Computed values

r2SCAN run on Zn4SeSTe2 (I-4) finished: volume = 24.6 A^3/atom
HSE06 run on Sr2AuAl (Amm2) finished: volume = 32.3 A^3/atom
PBEsol run on Mg3Sn3Se2Te4 (C2/m) finished: volume = 27.1 A^3/atom
PBEsol run on MgIn7La4Pt2Li2 (P1), -1.5% (001) biaxial strain finished: volume = 22.9 A^3/atom
LDA run on VAl4 (Im-3m) finished: volume = 19.0 A^3/atom
SevenNet-l3i5 (machine-learned potential) run on Ba2TaNbO6 (P4/mmm) finished: volume = 14.2 A^3/atom
PBEsol run on ScTiTaO6 (P-31c) finished: volume = 11.3 A^3/atom
r²SCAN+D4 run on C4H5N3O5 (P-1), -1.2% (001) biaxial strain finished: volume = 9.3 A^3/atom; vs experimental value: unstrained C4H5N3O5 (P-1): volume = 9.84 Å³/atom (170 K, diffraction)
r2SCAN run on Pt3In2 (P63/mmc), -1% uniaxial strain along [1-100] finished: volume = 18.9 A^3/atom
LDA run on InSbS2 (C2/m) finished: volume = 25.6 A^3/atom
r2SCAN run on trirutile ZnTa2O6, +0.5% (100) biaxial strain finished: volume = 11.6 A^3/atom; vs experimental value: unstrained ZnTa2O6 (Pbcn): volume = 11.32 Å³/atom (diffraction)
rMS-RPBEl run on Sr2Se3 (P-1) finished: volume = 31.5 A^3/atom
PET-OMat-S (machine-learned potential) run on EuCa6 (R-3) finished: volume = 42.0 A^3/atom
PET-OMat-S (machine-learned potential) run on Sr4MgS5 (I4/mmm) finished: volume = 26.2 A^3/atom
LAK run on BaHTeI (P63mc) finished: volume = 39.7 A^3/atom
OFR2 run on Hf3Mn2Ag (P4/mmm), at 5 gigapascals finished: volume = 16.1 A^3/atom